Within HISS, cadmium replacing palladium (Cd_Pd) (next to 2 Pd and 8 Ti) in Ti3Pd5 intermetallic (P4/mmm) (1 out of 20) is found to have a density of states within about 0.4 eV of the Fermi energy of 0.420 states/eV per atom.
Within r²SCAN, a two-dimensional crystal of MnSbTe is found to have a density of states within about 0.4 eV of the Fermi energy of 0.441 states/eV per atom, a spin polarization near the Fermi level of 13.32 % and a maximum spin magnetic moment on a single atom of 3.521 Bohr magnetons.
K2NbCl6 (potassium hexachloroniobate(IV)) (P4/mnc) was studied in r2SCAN+D3(BJ)-ATM, where its density of states within about 0.4 eV of the Fermi energy equals 0.808 states/eV per atom.
Within HISS, a neutral vacant copper site (Vac_Cu) in Pd4CuSn intermetallic (C2/m) (36-atom host supercell) is found to have a density of states within about 0.4 eV of the Fermi energy of 0.279 states/eV per atom.
Within OFR2, a neutral native hafnium interstitial (Hf_i) in hafnium niobium carbide (HfNb5C4) (P-1) (30-atom host supercell) is found to have a density of states within about 0.4 eV of the Fermi energy of 0.409 states/eV per atom.
Within r²SCAN, MgPd2Au5 intermetallic (Pbam) is found to have a density of states within about 0.4 eV of the Fermi energy of 0.256 states/eV per atom.
Within GGA-PBEsol, magnesium iridium silicide (Mg2IrSi2) (P4/mbm) is found to have a density of states within about 0.4 eV of the Fermi energy of 0.184 states/eV per atom.
Tungsten replacing molybdenum (W_Mo) in V2MoAl intermetallic (P42/mmc) (12.5% W-doped) was studied in HSE, where its density of states within about 0.4 eV of the Fermi energy equals 0.707 states/eV per atom.
Within LAK, a neutral nitrogen interstitial defect (N_i) in ordered Sr0.75Ca0.25Al2 (P3m1) (36-atom host supercell) is found to have a density of states within about 0.4 eV of the Fermi energy of 0.420 states/eV per atom.
Within GGA-PBEsol, a neutral Ag vacancy in Mo7Ag (P4/mmm) (32-atom cell) is found to have a density of states within about 0.4 eV of the Fermi energy of 0.864 states/eV per atom.
A neutral vacant copper site (Vac_Cu) (site 3 of 3) in PtCu3 intermetallic (C2/m) (32-atom host supercell) was studied in r2SCAN+D3(BJ)-ATM, where its density of states within about 0.4 eV of the Fermi energy equals 0.325 states/eV per atom.
A neutral zinc antisite on the titanium site (Zn_Ti) (site 2 of 5) in Ti12ZnGa3 intermetallic (P4/mmm) (32-atom host supercell) was studied in GGA-PBEsol, where its density of states within about 0.4 eV of the Fermi energy equals 1.066 states/eV per atom.
Within GGA-PBEsol, aluminum replacing copper (Al_Cu) in Ni2CuTeO6 (R3) (1 out of 4) is found to have a density of states within about 0.4 eV of the Fermi energy of 0.366 states/eV per atom, a spin polarization near the Fermi level of -42.33 %, a M_tot per cell of 2.016 Bohr magnetons and a maximum spin magnetic moment on a single atom of 1.401 Bohr magnetons.
Within GGA-PBEsol, a neutral vacant platinum site (Vac_Pt) (11-fold site) in lanthanum platinum antimonide (LaPt5Sb) (P-1) (42-atom host supercell) is found to have a density of states within about 0.4 eV of the Fermi energy of 0.540 states/eV per atom.
Within r2SCAN+rVV10, a neutral native yttrium interstitial (Y_i) in Chevrel-phase Mo6YS8 (30-atom host supercell) (remark: doubtful: the average over energy may be far from the value at the Fermi level itself, and can even change the other way) is found to have a density of states within about 0.4 eV of the Fermi energy of 0.188 states/eV per atom.
Niobium replacing zirconium (Nb_Zr) (next to 6 P) in Zr4P3S (R-3m) (1 out of 16) was studied in r²SCAN (remark: doubtful: the cells may differ in a second way, such as a distortion that only some of them made, so their differences needn't come from the stated change), where its density of states within about 0.4 eV of the Fermi energy equals 0.414 states/eV per atom.
YPd6Cu6 (C2/m) was studied in r2SCAN+D3(BJ), where its density of states within about 0.4 eV of the Fermi energy equals 0.301 states/eV per atom.
Within r²SCAN, zinc replacing indium (Zn_In) (site 5 of 5) in Al2In5N3As4 (R3m) (1 out of 15) is found to have a density of states within about 0.4 eV of the Fermi energy of 0.087 states/eV per atom.
Zr5Mo intermetallic (P4/mmm) was studied in HSE, where its density of states within about 0.4 eV of the Fermi energy equals 1.178 states/eV per atom.
Zinc replacing sulfur (Zn_S) (3-fold site) in Sb2AsS2 (C2/m) (25% Zn-doped) was studied in rVV10, where its density of states within about 0.4 eV of the Fermi energy equals 0.094 states/eV per atom.
Within GGA-PBEsol, carbon replacing nitrogen (C_N) in iron rhodium cobalt nitride (FeRhCo2N) (P2/m) (1 out of 6) is found to have a density of states within about 0.4 eV of the Fermi energy of 1.050 states/eV per atom, a spin polarization near the Fermi level of -29.34 %, a M_tot per cell of 38.68 Bohr magnetons and a maximum spin magnetic moment on a single atom of 2.468 Bohr magnetons.
Within SG4, tungsten replacing titanium (W_Ti) in Ti2V3Fe intermetallic (R-3m) (1 out of 8) is found to have a density of states within about 0.4 eV of the Fermi energy of 0.837 states/eV per atom.
Sodium replacing tantalum (Na_Ta) in θ-tantalum nitride (1 out of 18) was studied in HSE, where its density of states within about 0.4 eV of the Fermi energy equals 0.149 states/eV per atom.
titanium gallium carbide (Ti4GaC2) (Cmcm) was studied in HSE03, where its density of states within about 0.4 eV of the Fermi energy equals 0.401 states/eV per atom.
SrMgIn2Al intermetallic (I-4m2) was studied in r2SCAN+SOC, where its density of states within about 0.4 eV of the Fermi energy equals 0.243 states/eV per atom.
Within r²SCAN, a neutral carbon interstitial defect (C_i) in WPtAl intermetallic (I-4m2) (24-atom host supercell) is found to have a density of states within about 0.4 eV of the Fermi energy of 0.468 states/eV per atom.
In experiments on Co (cubic close-packed (fcc), nanocrystalline, Fm-3m), the ordered moment is 1.8 μB (film, 21.6 nm, for Co, 300 K, SQUID magnetometry). Within OFR2, fcc cobalt is found to have a density of states within about 0.4 eV of the Fermi energy of 1.019 states/eV per atom, a spin polarization near the Fermi level of -71.55 % and a maximum spin magnetic moment on a single atom of 1.665 Bohr magnetons.
Within vdW-DF2, a neutral scandium antisite on the yttrium site (Sc_Y) in YSc4 intermetallic (C2/m) (30-atom host supercell) is found to have a density of states within about 0.4 eV of the Fermi energy of 1.897 states/eV per atom.
Zr substituting for Mo in alpha-MoB2 (P6/mmm) (25% Zr) was studied in LDA (VWN), where its density of states within about 0.4 eV of the Fermi energy equals 0.406 states/eV per atom.
Within r2SCAN+rVV10, Cd substituting for Al in Co2Al2Si (P-3m1) (1 in 12) is found to have a density of states within about 0.4 eV of the Fermi energy of 0.580 states/eV per atom.
Within GGA-PBEsol, bromine replacing tellurium (Br_Te) in lanthanum ruthenium telluride (La3RuTe) (C2/m) (1 out of 6) is found to have a density of states within about 0.4 eV of the Fermi energy of 0.739 states/eV per atom.
Phosphorus replacing tellurium (P_Te) (site 3 of 3) in Sc5SiTe5 (P-1) (1 out of 15) was studied in GGA-PBEsol, where its density of states within about 0.4 eV of the Fermi energy equals 0.257 states/eV per atom.